compound; space group; system; theory; remark; result; measured
Li2NbPO6; R3, #146; -; SevenNet-l3i5 (machine-learned potential); -; atomic volume 10.0 A^3/atom; -
Li2TaPO6; R3, #146; -; TPSS; -; me* 1.26 mₑ; -
ZB gallium arsenide; -; -; PET-OMAD-S (machine-learned potential); -; "G_Hill 37.59 GPa; E_VRH 94.23 GPa; elastic stiffness c11 97.14 GPa; elastic stiffness c12 46.93 GPa; elastic stiffness c44 49.27 GPa; Poisson's ratio (Hill) 0.253"; shear modulus = 48.7 GPa, Young's modulus = 117 GPa, C11 = 118.77 GPa (zincblende, single crystal, 298 K, adiabatic), C12 = 53.8 GPa (zincblende, 300 K, recommended value), C44 = 59.4 GPa (zinc blende, 300 K), Poisson's ratio = 0.25
α-cristobalite germanium dioxide; P41212, #92; -; PET-OMat-S+D3(BJ) (machine-learned potential); -; "G_Hill 22.48 GPa; E_VRH 50.74 GPa; elastic stiffness c11 48.16 GPa; elastic stiffness c12 7.62 GPa; elastic stiffness c13 13.62 GPa; elastic stiffness c33 38.93 GPa"; "GeO2 (amorphous, vitreous): Young's modulus = 43.3 GPa (298 K); GeO2 (rutile structure, P42/mnm): shear modulus = 150.8 GPa (298 K, isotropic average)"
cesium tellurium chloride; Fm-3m, #225; -; LDA; -; "Poisson's ratio (Hill) 0.285; aggregate compressional wave velocity VP 2.882 km/s; transverse elastic wave velocity in the polycrystal 1.580 km/s; θD^el 172.1 K"; -
Ca2RuH6; Fm-3m, #225; -; PBE; -; "G_Hill 41.15 GPa; E_VRH 99.61 GPa; elastic stiffness c11 123.0 GPa; elastic stiffness c12 24.50 GPa; elastic stiffness c44 36.49 GPa"; -
moissanite-6H (silicon carbide); -; relaxed from P63mc polymorph 1; LDA; doubtful: it includes the strain energy of another functional's geometry; ΔE relative to P3m1 -777.9 meV/atom; -
alpha-cesium chloride; -; +1.5% biaxial strain parallel to (001); PBE; -; "strain-induced change in total energy 1.801 meV/atom; ⟨σ∥⟩ (tension positive) 0.514 GPa"; -
InGa3O6; R3, #146; +3% equibiaxial strain in (0001), other strain components zero; LDA; doubtful; strain-induced change in total energy 28.64 meV/atom; -
RhIr2; P-3m1, #164; -; r²SCAN; -; computed electronic band gap 0.00 eV; -
Co2PtPdSi4; Pm, #6; -; PBEsol; -; atomic volume 13.0 A^3/atom; -
InGaAlN3; P21; -; PBE; -; heat of formation -0.70 eV per atom; -
Na2Li2OSe; R3m; on the lattice of Na2Li2OTe; r²SCAN; -; me* 0.35 mₑ; -
titanium dioxide; P3221, #154; -1.5% biaxial strain parallel to (0001); PET-OMat-S+D3(BJ) (machine-learned potential); -; atomic volume 16.8 A^3/atom; unstrained TiO2 (P42/mnm): volume = 10.40 Å³/atom (diffraction)
Ti2S3Se; P3m1, #156; -; rev-vdW-DF2; doubtful; density of states N(E) averaged over approximately EF ± 0.2 eV 0.211 states/eV per atom; -
HgZnO2; Cmmm, #65; -; LDA; -; atomic volume 14.6 A^3/atom; -